Benchmark for B2 HfCo

Formation energy
- measured: -95 kJ/mol, or -0.4923 eV/atom (formation enthalpy, experimental value quoted from Guo and Kleppa)
- calculated, r2SCAN: -0.412 eV/atom
- calculated, r2SCAN+rVV10: -0.416 eV/atom
- calculated, r2SCAN+D4: -0.399 eV/atom
- calculated, PBE0: -0.514 eV/atom
- calculated, optB86b-vdW: -0.398 eV/atom
- calculated, AM05: -0.382 eV/atom
- calculated, BEEF-vdW, with its ensemble's spread: -0.356 eV/atom
- calculated, vdW-DF3-opt2: -0.407 eV/atom
- calculated, PBEsol: -0.391 eV/atom
- calculated, r2SCAN+rVV10, corrected for spin-orbit coupling: -0.426 eV/atom
- calculated, HSE06: -0.501 eV/atom
- calculated, OFR2: -0.441 eV/atom
- calculated, PBE: -0.383 eV/atom
- calculated, PET-OMat-S (machine-learned potential): -0.4 eV/atom

Volume
- measured: 15.84 Å³/atom (diffraction)
- calculated, r2SCAN+rVV10: 15.73 Å³/atom
- calculated, revPBE: 16.23 Å³/atom
- calculated, r2SCAN+D3: 15.69 Å³/atom
- calculated, r2SCAN0: 16.54 Å³/atom
- calculated, PBE: 15.8 Å³/atom
- calculated, r2SCAN: 15.91 Å³/atom
- calculated, r2SCANh: 16.2 Å³/atom
- calculated, LDA: 14.55 Å³/atom
- calculated, HSE06: 16.49 Å³/atom
- calculated, PBE0: 16.48 Å³/atom
- calculated, PBEsol: 15.11 Å³/atom
- calculated, revPBE+D3: 15.32 Å³/atom
- calculated, r2SCAN-L: 15.88 Å³/atom
- calculated, AM05: 14.96 Å³/atom

Lattice constant a
- measured: 3.164 Å (diffraction)
- measured: 3.165 Å (primitive cubic, powder, mechanically alloyed)
- calculated, PBE+D3: 3.134 Å
- calculated, BLYP: 3.202 Å
- calculated, MS2: 3.144 Å
- calculated, PBE0: 3.207 Å
- calculated, PBE: 3.162 Å
- calculated, r2SCAN+D4: 3.163 Å
- calculated, HSE06: 3.207 Å
- calculated, B3LYP: 3.222 Å
- calculated, r2SCAN: 3.169 Å
- calculated, PBEsol: 3.112 Å
- calculated, LDA: 3.076 Å
- calculated, r2SCAN0: 3.21 Å
- calculated, BEEF-vdW: 3.173 Å
- calculated, LAK: 3.227 Å